DFT results

HSE predicts that KTaN2 [Pna21] has a calculated Eg^dir of 3.59 eV. In experiments on KTaN2 (Pbca), the band gap is 2.5 eV (powder, diffuse reflectance).